{"formula": "orthorhombic ordered W0.125Mo0.875", "sg": "#65", "xc": "r2SCAN+D3(BJ)-ATM", "volume [Å³ per atom]": 15.6}
{"formula": "rhombohedral Ir3RhP4S4", "sg": "#146", "xc": "DFT (r2SCAN)", "volume [Å³ per atom]": 15.2}
{"formula": "trigonal LaTiTaO6", "sg": "#163", "xc": "PET-OMAD-S (machine-learned potential)", "volume [Å³ per atom]": 13.5}
{"formula": "YZrCu2Al2", "sg": "P-6m2", "xc": "optB88-vdW", "volume [Å³ per atom]": 18.5}
{"formula": "monoclinic SrCu2Sn2", "sg": "#12", "xc": "WC", "volume [Å³ per atom]": 22.0}
{"formula": "Mg2Cu3As", "sg": "R-3m", "xc": "SevenNet-0 (machine-learned potential)", "volume [Å³ per atom]": 15.3}
{"formula": "orthorhombic ordered Al0.25Ga0.75P", "sg": "#38", "xc": "MACE-MPA-0 (machine-learned potential)", "volume [Å³ per atom]": 21.8}
{"formula": "hexagonal KAs4O6Br", "sg": "#191", "xc": "SCAN+rVV10", "volume [Å³ per atom]": 17.6, "measured": "volume = 17.91 Å³/atom (diffraction)"}